Calculated properties

With r2SCAN, we obtain for IrO2 (Pa-3) (+3% biaxial strain in the (001) plane) an average volume per atom of 10.1 A^3/atom. Experiment gives unstrained IrO2 (P42/mnm) a volume of 10.68 Å³/atom (diffraction). Calculations on B2Co3Zn2 (#65) (AFM, alternating (100) planes) with r2SCAN yield a magnetization M of 0.00 μ_B/atom. Calculations on tellurium (#148) (under 1 GPa) with HSE06 yield a computed Eg (direct) of 1.214 eV. Experiment gives Te (P3121) at ambient pressure a band gap of 0.33 eV (298 K). With HSE06, we obtain for AuK3Na2O2Te (#115) (+2% biaxial strain in (001), no Poisson relaxation) a computed band-gap energy of 2.65 eV. Calculations on In2Al4N3As3 (P3m1) (+1.5% shear strain between [0001] and [1-100]) with PET-OMat-S (machine-learned potential) yield an energy difference ΔE with respect to the unstrained lattice of 0.361 meV atom⁻¹ and a shear stress of 0.382 GPa. Calculations on Al3Ir2Mn (#123) (-3.6% biaxial strain in (110), no Poisson relaxation) with vdW-DF-cx yield a density of states within about 0.2 eV of the Fermi energy of 0.416 states/eV per atom, a spin polarization near EF of -67.42 % and a max. atomic spin moment ms of 1.405 μ_B. Calculations on CdCu2Sc3 (#123) with PBEsol yield a formation energy of -0.29 eV/atom. Calculations on MgAu5Sn (P4/mmm) with PET-OMat-S (machine-learned potential) yield a frequency of the lowest Γ-point optical mode (negative values denote imaginary frequencies) of 42.78 1/cm. With r2SCAN-L, we obtain for In2Zr3 (#166) a density of states within about 0.2 eV of the Fermi energy of 0.990 states/eV per atom. With MS1, we obtain for HfAlS2 (R-3m) (on the lattice of HfInS2) a density of states within about 0.2 eV of the Fermi energy of 0.406 states/eV per atom and a mean Fermi velocity ⟨vF⟩ of 5.930 10⁵ m/s. Calculations on WCo7 (Fm-3m) with PBEsol yield an average volume per atom of 10.9 A^3/atom. With LDA, we obtain for Cd2ZnSe3 (P3m1) (on the lattice of Cd2ZnS3) a computed band-gap energy of 0.66 eV. When unstrained Cd2ZnSe3 (alloy, P63mc) is measured, the band gap is 1.99 eV (295 K, photoluminescence).